r2SCAN+rVV10, from the optical spectrum predicts that YNiIn (space group P-62m) has a conduction-electron plasma energy of 3.80 eV.

hybrid DFT (HSE06) gives chalcopyrite silver indium selenide (space group I-42d) a mean atomic volume of 28.3 Å³/atom. As measured, it has a volume of 27.00 Å³/atom (diffraction).

rev-vdW-DF2 predicts that 2H-NbTe2 (space group P63/mmc) has an E_form of -0.43 eV atom⁻¹.

DFT (r2SCAN) gives Hf2(CN2)N2 (space group P-3m1) a bulk modulus of 179 GPa.

DFT (r2SCAN) gives titanite-type CaAlSiO4F a calculated band gap of 6.18 eV.

DFT (r2SCAN) gives ordered CuAlTe1.5S0.5 (space group C2) a largest eigenvalue of κ_lat (r2SCAN, phonon BTE, T = 300 K) of 7.64 W/m·K.

Boltzmann equation in r2SCAN+U gives V4O5(PO4)2 (space group P1) a proportion of κ_lat due to intermode phonon tunnelling at 300 K (Boltzmann transport, r²SCAN+U) of 4.81 % and a mean fractional phonon linewidth ⟨Γ/ω⟩ at T = 300 K from r²SCAN+U of 1.1 %.

r2SCAN+rVV10 gives BiThTe (space group P4/nmm) a transport spin polarisation P_t (negative for minority spin) of 0.00 %, an rms Fermi velocity of 7.12 10⁵ m/s, a minimum plasma frequency over all directions of 1.29 eV, a ρλ of 21.0 10⁻¹⁶ Ω m², a minimum ρλ over the transport axes of 15.0 10⁻¹⁶ Ω m² and a resistivity scaling figure of merit ρ_0 × λ (worst axis) of 105.6 10⁻¹⁶ Ω m².